Computed values

K2PaWO6 in Fm-3m / r2SCAN meta-GGA / EFG Vzz (K): 0.00 ×10²¹ V/m² / EFG Vzz (Pa): 0.00 ×10²¹ V/m² / EFG Vzz (W): 0.00 ×10²¹ V/m² / EFG Vzz (O): 1.66 ×10²¹ V/m² / EFG asymmetry (O): 0.00 / O quadrupolar coupling magnitude: 1.03 MHz
ZnInGa2 in P2_1/m / r2SCAN meta-GGA / EFG Vzz (Zn): -1.05 ×10²¹ V/m² / EFG asymmetry (Zn): 0.63 / Zn quadrupolar coupling magnitude: 3.09 MHz / max. NQR freq. (Zn): 0.870 MHz / EFG Vzz (In): -7.04 ×10²¹ V/m² / EFG asymmetry (In): 0.82
alpha-PbO2-type tin dioxide in Pbcn / r2SCAN meta-GGA / EFG Vzz (Sn): -2.74 ×10²¹ V/m² / EFG asymmetry (Sn): 0.66 / EFG Vzz (O): -10.3 ×10²¹ V/m² / EFG asymmetry (O): 0.41 / O quadrupolar coupling magnitude: 6.39 MHz / max. NQR freq. (O): 1.86 MHz
Tl3Ce2MnS6 in C2/m / r²SCAN+rVV10 / EFG Vzz (Mn): 0.77 ×10²¹ V/m² / EFG asymmetry (Mn): 0.50 / Mn quadrupolar coupling magnitude: 6.18 MHz / max. NQR freq. (Mn): 1.78 MHz
RbZn(HSeO3)2Br in P2/c / r2SCAN meta-GGA / EFG Vzz (Rb): 2.78 ×10²¹ V/m² / EFG asymmetry (Rb): 0.98 / Rb quadrupolar coupling magnitude: 8.98 MHz / max. NQR freq. (Rb): 5.16 MHz / EFG Vzz (Zn): 4.26 ×10²¹ V/m² / EFG asymmetry (Zn): 0.58
Co3NiAs12 in R-3 / r2SCAN meta-GGA / EFG Vzz (Co): -2.22 ×10²¹ V/m² / EFG asymmetry (Co): 0.39 / Co quadrupolar coupling magnitude: 22.5 MHz / max. NQR freq. (Co): 4.75 MHz / EFG Vzz (Ni): -1.91 ×10²¹ V/m² / EFG asymmetry (Ni): 0.00
ZrNbCo2 in P2_1/m / r2SCAN meta-GGA / EFG Vzz (Zr): -1.01 ×10²¹ V/m² / EFG asymmetry (Zr): 0.35 / Zr quadrupolar coupling magnitude: 4.32 MHz / max. NQR freq. (Zr): 1.27 MHz / EFG Vzz (Nb): -3.36 ×10²¹ V/m² / EFG asymmetry (Nb): 0.48
vanadyl arsenate (VO(AsO4)) in P2_1/c / r2SCAN meta-GGA / EFG Vzz (V): 1.37 ×10²¹ V/m² / EFG asymmetry (V): 0.09 / V quadrupolar coupling magnitude: 1.72 MHz / max. NQR freq. (V): 0.368 MHz / EFG Vzz (As): -3.13 ×10²¹ V/m² / EFG asymmetry (As): 0.99
FrKMnCl4 in P21/m / r²SCAN+U+rVV10 / EFG Vzz (Mn): -1.39 ×10²¹ V/m² / EFG asymmetry (Mn): 0.87 / Mn quadrupolar coupling magnitude: 11.1 MHz / max. NQR freq. (Mn): 3.00 MHz
Cs2RbInSb2 in Ibam / r²SCAN+rVV10 / EFG Vzz (Sb): -26.3 ×10²¹ V/m² / EFG asymmetry (Sb): 0.17 / Sb quadrupolar coupling magnitude: 346 MHz / max. NQR freq. (Sb): 103 MHz
Cs2Cu3IrF12 in R-3m / r²SCAN+U / EFG Vzz (Cs): -0.52 ×10²¹ V/m² / EFG asymmetry (Cs): 0.97 / Cs quadrupolar coupling magnitude: 0.043 MHz / max. NQR freq. (Cs): 0.008 MHz / EFG Vzz (Cu): -22.2 ×10²¹ V/m² / EFG asymmetry (Cu): 0.09
LaSc2Mg3 in P4/mmm / r2SCAN meta-GGA / EFG Vzz (La): -14.2 ×10²¹ V/m² / EFG asymmetry (La): 0.00 / La quadrupolar coupling magnitude: 70.9 MHz / max. NQR freq. (La): 15.2 MHz / EFG Vzz (Sc): 0.71 ×10²¹ V/m² / EFG asymmetry (Sc): 0.00
V6PtGe in Pm-3 / r2SCAN meta-GGA / EFG Vzz (V): 2.46 ×10²¹ V/m² / EFG asymmetry (V): 0.56 / V quadrupolar coupling magnitude: 3.09 MHz / max. NQR freq. (V): 0.640 MHz / EFG Vzz (Ge): 0.50 ×10²¹ V/m² / EFG asymmetry (Ge): 0.00
Rb2RhAgH6 in P-3m1 / r2SCAN meta-GGA / EFG Vzz (Rb): 5.39 ×10²¹ V/m² / EFG asymmetry (Rb): 0.00 / Rb quadrupolar coupling magnitude: 17.4 MHz / max. NQR freq. (Rb): 8.70 MHz / EFG Vzz (Rh): 3.30 ×10²¹ V/m² / EFG asymmetry (Rh): 0.00
Bi2Al4O9 in Pbam / r2SCAN meta-GGA / EFG Vzz (Bi): -55.0 ×10²¹ V/m² / EFG asymmetry (Bi): 0.23 / Bi quadrupolar coupling magnitude: 561 MHz / max. NQR freq. (Bi): 93.1 MHz [measured: field gradient asymmetry 0.186 (for Bi, at 77 K, by ²⁰⁹Bi nuclear quadrupole resonance, on small single crystals), quadrupole coupling 626.4 MHz (for Bi, for ²⁰⁹Bi, at 77 K, by nuclear quadrupole resonance, on small single crystals)]
Na2SeS3 in P2_1/c / r2SCAN meta-GGA / EFG Vzz (Se): -27.8 ×10²¹ V/m² / EFG asymmetry (Se): 0.05
FeF3 in P6/mmm / r²SCAN+U / EFG Vzz (Fe): -0.71 ×10²¹ V/m² / EFG asymmetry (Fe): 0.66
Ba2InTiO6 in Fm-3m / r2SCAN meta-GGA / EFG Vzz (Ba): 0.00 ×10²¹ V/m² / EFG Vzz (In): 0.00 ×10²¹ V/m² / EFG Vzz (Ti): 0.00 ×10²¹ V/m² / EFG Vzz (O): 3.29 ×10²¹ V/m² / EFG asymmetry (O): 0.00 / O quadrupolar coupling magnitude: 2.04 MHz
Pd2TiIn in P6_3/mmc / r2SCAN meta-GGA / EFG Vzz (Pd): -4.85 ×10²¹ V/m² / EFG asymmetry (Pd): 0.00 / Pd quadrupolar coupling magnitude: 77.4 MHz / max. NQR freq. (Pd): 23.2 MHz / EFG Vzz (Ti): 9.27 ×10²¹ V/m² / EFG asymmetry (Ti): 0.00
ScWC2 in P63/mmc / r2SCAN meta-GGA / EFG Vzz (Sc): 1.05 ×10²¹ V/m² / EFG asymmetry (Sc): 0.00 / Sc quadrupolar coupling magnitude: 5.60 MHz / max. NQR freq. (Sc): 1.20 MHz / EFG Vzz (W): -13.6 ×10²¹ V/m² / EFG asymmetry (W): 0.00
C15 TiFe2 in Fd-3m / r2SCAN meta-GGA / EFG Vzz (Ti): 0.00 ×10²¹ V/m² / EFG Vzz (Fe): -6.53 ×10²¹ V/m² / EFG asymmetry (Fe): 0.00
beryllium sulfate (BeSO4) in I-4 / r2SCAN meta-GGA / EFG Vzz (Be): -0.028 ×10²¹ V/m² / EFG asymmetry (Be): 0.00 / Be quadrupolar coupling magnitude: 0.036 MHz / max. NQR freq. (Be): 0.018 MHz / EFG Vzz (S): -0.72 ×10²¹ V/m² / EFG asymmetry (S): 0.00
HfZrTiIn in P4/nmm / r2SCAN meta-GGA / EFG Vzz (Hf): 3.24 ×10²¹ V/m² / EFG asymmetry (Hf): 0.07 / Hf quadrupolar coupling magnitude: 264 MHz / max. NQR freq. (Hf): 56.6 MHz / EFG Vzz (Zr): -8.48 ×10²¹ V/m² / EFG asymmetry (Zr): 0.01
La4Sb2AsS in P2/m / r²SCAN+rVV10 / EFG Vzz (As): 1.17 ×10²¹ V/m² / EFG asymmetry (As): 0.92 / As quadrupolar coupling magnitude: 8.83 MHz / max. NQR freq. (As): 5.00 MHz / EFG Vzz (S): 0.83 ×10²¹ V/m² / EFG asymmetry (S): 0.97